{"formula": "MgZnIn14", "sg": "P4/mmm", "xc": "r2SCAN", "atomic volume [A^3/atom]": 25.1}
{"formula": "Na3IrCl6", "sg": "P21/c", "xc": "r2SCAN", "atomic volume [A^3/atom]": 22.2}
{"formula": "LaGa2Al2", "sg": "P4/nmm", "xc": "r2SCAN", "atomic volume [A^3/atom]": 20.6}
{"formula": "K3PaSe8", "sg": "I-42m, no. 121", "xc": "r2SCAN+rVV10", "atomic volume [A^3/atom]": 31.0}
{"formula": "MnPd4Al", "sg": "Cmmm, no. 65", "xc": "r2SCAN", "atomic volume [A^3/atom]": 14.6}
{"formula": "Y11Ni4Al9", "sg": "Cmmm, no. 65", "xc": "r2SCAN", "atomic volume [A^3/atom]": 21.6}
{"formula": "ScMgRuPd", "sg": "P4mm", "xc": "r2SCAN", "atomic volume [A^3/atom]": 16.2}
{"formula": "CsCd(SCN)3", "sg": "P2_1/c, no. 14", "xc": "r2SCAN", "atomic volume [A^3/atom]": 22.5, "experimental value": "volume 21.99 Å³/atom (diffraction)"}
{"formula": "Mn3Fe", "sg": "Pmmm, no. 47", "xc": "r2SCAN", "atomic volume [A^3/atom]": 13.2}
{"formula": "NaV2Cl8", "sg": "C2/m", "xc": "r2SCAN+U+rVV10", "atomic volume [A^3/atom]": 28.0}
{"formula": "CuZn2F6", "sg": "Pnnm", "xc": "r2SCAN+U", "atomic volume [A^3/atom]": 12.1}
{"formula": "Tl2Ra3O6", "sg": "I4/mmm, no. 139", "xc": "r2SCAN", "atomic volume [A^3/atom]": 19.5}
{"formula": "MgNiP2O7", "sg": "P21/c", "xc": "r2SCAN+U", "atomic volume [A^3/atom]": 10.8}
{"formula": "TiV2PdN", "sg": "P4/mmm, no. 123", "xc": "r2SCAN", "atomic volume [A^3/atom]": 12.8}
{"formula": "Ag5SbSe4", "sg": "Cmc2_1, no. 36", "xc": "r2SCAN", "atomic volume [A^3/atom]": 23.6}
{"formula": "Cs3RbZn2Ge2", "sg": "Pm, no. 6", "xc": "r2SCAN", "atomic volume [A^3/atom]": 37.7}
{"formula": "CsRbPuBr6", "sg": "Cc, no. 9", "xc": "r2SCAN+U", "atomic volume [A^3/atom]": 37.7}
{"formula": "La2Ir3CuGe4", "sg": "P-4m2", "xc": "r2SCAN", "atomic volume [A^3/atom]": 18.8}
{"formula": "Zr2Si2TeSe", "sg": "P4mm, no. 99", "xc": "r2SCAN", "atomic volume [A^3/atom]": 21.1}
{"formula": "Sr8MgCu2", "sg": "C2/m", "xc": "r2SCAN", "atomic volume [A^3/atom]": 41.3}
{"formula": "RbPdI2Br6", "sg": "P1", "xc": "r2SCAN+rVV10", "atomic volume [A^3/atom]": 36.4}
{"formula": "LaPtCrO6", "sg": "P-31c, no. 163", "xc": "r2SCAN", "atomic volume [A^3/atom]": 13.0}
{"formula": "AgCrTiS4", "sg": "P2/m, no. 10", "xc": "r2SCAN", "atomic volume [A^3/atom]": 19.1}
{"formula": "CaEuU2O8", "sg": "R-3m, no. 166", "xc": "r2SCAN", "atomic volume [A^3/atom]": 13.0}